Simulation summary

Cs3As [Fm-3m], at 2 GPa by DFT (LDA) (remark: doubtful) => mean electronic dielectric constant ε_∞ 9.568, mean long-wavelength refractive index 3.093
Pd2Co3Si10 [R-3m] by PET-OMat-S (machine-learned potential) => volume per atom 14.1 Å3/atom
Cu2ZnO3 [Immm] by DFT-PBE => formation enthalpy -0.69 eV/atom
Ga2S2Se [P-3m1] by DFT (LDA) => volume per atom 21.5 Å3/atom
MnB2 [P6/mmm] by DFT-r2SCAN (remark: not the ground state; doubtful) => bulk modulus B 157 GPa [experiment: bulk modulus = 169.9 GPa (powder, X-ray diffraction in a diamond anvil cell)]
Ir2PtPdSi4 [Pm], -1.6% biaxial strain in the (001) plane by DFT-r2SCAN => longest Pt bond length in the first coordination shell 3.008 Å, (001) out-of-plane strain 1.348 %
TaMo [Pm-3m], +5.4% shear strain between [001] and [110] by rSCAN (remark: doubtful) => strain energy 8.787 meV/atom
MnGa2O4 [Fd-3m] by DFT-PBEsol => max. atomic spin moment m_s 4.358 μ_B [experiment: ordered moment = 3.6 μB (spinel, for Mn, Mn2+ on tetrahedral A sites, neutron diffraction)]
KSbO3 [Pm-3m], at 2 GPa by MACE-MPA-0 (machine-learned potential) => bulk modulus B 147 GPa
Ca2LaTaO6 [I4/m] by RPBE => calculated band-gap energy 3.51 eV
CrZr4NbN6 [P-3m1] by PET-OMat-S (machine-learned potential) (remark: without LO-TO splitting) => maximum zone-center phonon frequency (no LO-TO splitting) 522 cm⁻¹
SrSnHf2O6 [P4/mmm] by DFT-PBE => calculated minimum vertical band gap 3.057 eV
Hg2PF [R3m], pressurized to 6 GPa by optB88-vdW (remark: doubtful) => Fermi velocity averaged over the Fermi surface 5.059 10⁵ m/s
CoNiSi [F-43m], at the lattice parameters of PtNiSi by DFT (LDA) => nearest-neighbor distance averaged over all atoms 2.384 Å, average nearest-neighbor distance at the 4-coordinate Co site 2.384 Å
TiPtAl2 [Fm-3m] by DFT-PBE => volume per atom 15.2 Å3/atom
GdN [Fm-3m], (110) in-plane biaxial strain of +1% by DFT-PBE => calculated density 9.051 g cm⁻³, nearest-neighbor distance averaged over all atoms 2.498 Å, min. Gd–1NN distance 2.498 Å, longest Gd bond length in the first coordination shell 2.517 Å, (110) out-of-plane strain -0.520 % [experiment: unstrained GdN (NaCl type, Fm-3m): density = 9.1 g/cm³]